Computed values

Within BEEF-vdW, rhombohedral BiFeO3 is found to have a largest local magnetic moment (spin contribution) of 3.706 μB. Experiment gives BiFeO3 (R3c) an ordered moment of 3.9 μB (for Fe, give or take 0.2, including the spin that spreads onto neighbouring oxygen, at 5 K, by inelastic neutron scattering, on a single crystal).

A 2D sheet of CrPO5 was studied in r2SCAN meta-GGA, where its largest local magnetic moment (spin contribution) equals 0.872 μB.

The (11-20) surface of La2CoRhO6 (R-3) (11.2 Å film) was studied in HISS, where its largest local magnetic moment (spin contribution) equals 3.207 μB.

Within HSE06+D3(BJ), a 2D sheet of ZrV2SnSe8 (#5) (1L nanosheet) is found to have a largest local magnetic moment (spin contribution) of 1.392 μB.

Within r2SCAN meta-GGA, Ta replacing Ti in Sn2TiO4 (#135) (1/4 substitution) is found to have a largest local magnetic moment (spin contribution) of 0.472 μB.

Within SOGGA, Mo replacing Ta in Bi3TaO7 (#20) (1/4 substitution) (remark: doubtful: differences from other cells or methods may come from unequal k-meshes, smearings or other settings) is found to have a largest local magnetic moment (spin contribution) of 0.700 μB.

RbEuS2O8 (#15) was studied in r2SCAN meta-GGA, where its largest local magnetic moment (spin contribution) equals 5.882 μB.

The (110) surface of NbMnIrAl (F-43m) (4.3 Å film) was studied in r2SCAN meta-GGA, where its largest local magnetic moment (spin contribution) equals 4.224 μB.

V5S8 (#12) was studied in HSE06 hybrid DFT (remark: doubtful: the run may have ended in a false, metastable or unconverged electronic or spin state), where its largest local magnetic moment (spin contribution) equals 2.029 μB. In experiments on it, the ordered moment is 1.5 μB (for V, neutron diffraction).

Li14Cu2O9 (#147) was studied in HSE06 hybrid DFT, where its largest local magnetic moment (spin contribution) equals 0.738 μB.

Ti4RhCo (P4/mmm) was studied in HISS (remark: doubtful), where its largest local magnetic moment (spin contribution) equals 1.619 μB.

Within DFT-LDA, a neutral Si antisite on the Ru site in LiTaRuSi (#216) (supercell size: 32 atoms) is found to have a largest local magnetic moment (spin contribution) of 0.000 μB.

Within r²SCAN+rVV10, CaCoOS (#36) is found to have a largest local magnetic moment (spin contribution) of 2.254 μB. Measurements on CaCoOS (P63mc) find an ordered moment of 2.72 μB (for Co, 8 K, neutron powder diffraction).

Within r2SCAN meta-GGA, the (0001) Ru4Co surface (#166) (10.6 Å slab) (remark: doubtful) is found to have a largest local magnetic moment (spin contribution) of 1.961 μB.

Re replacing Ta in Ba4Ta2O9 (#176) (1/4 substitution) was studied in r2SCAN meta-GGA (remark: doubtful), where its largest local magnetic moment (spin contribution) equals 0.960 μB.

Within r2SCAN meta-GGA, the (0001) MnAu3 surface (#194) (9.4 Å slab) (remark: not the ground state) is found to have a largest local magnetic moment (spin contribution) of 4.531 μB.

Within HSE06+D3(BJ), MgV2Cl6 (#12) (remark: not the ground state) is found to have a largest local magnetic moment (spin contribution) of 2.640 μB.

Within HSEsol, PrBi2O4Br (P4/mmm) (remark: doubtful: the run may have ended in a false, metastable or unconverged electronic or spin state) is found to have a largest local magnetic moment (spin contribution) of 1.799 μB.

Within v2-sregTM, the (111) surface of Mn3Ir (Pm-3m) (8.2 Å film) (remark: doubtful: the cells may be in different spin or electronic states, so their differences needn't come from the stated change) is found to have a largest local magnetic moment (spin contribution) of 1.928 μB.

Mo replacing Cu (2-fold site) in Cu4O3 (#141) (1/16 substitution) was studied in HSE06 hybrid DFT (remark: doubtful), where its largest local magnetic moment (spin contribution) equals 3.357 μB.

the (100) Rb2RuCl5Br surface (#107) (7.0 Å slab) was studied in HSE06 hybrid DFT, where its largest local magnetic moment (spin contribution) equals 1.540 μB.

RbTiSe2 (C2/c) was studied in HSE06 hybrid DFT, where its largest local magnetic moment (spin contribution) equals 0.881 μB.

MnBiS2Cl (#62) was studied in r²SCAN+rVV10 (remark: not the ground state), where its largest local magnetic moment (spin contribution) equals 4.511 μB.

The (101) surface of AmOCl (P4/nmm) (10.2 Å film) was studied in HSE06 hybrid DFT, where its largest local magnetic moment (spin contribution) equals 5.343 μB.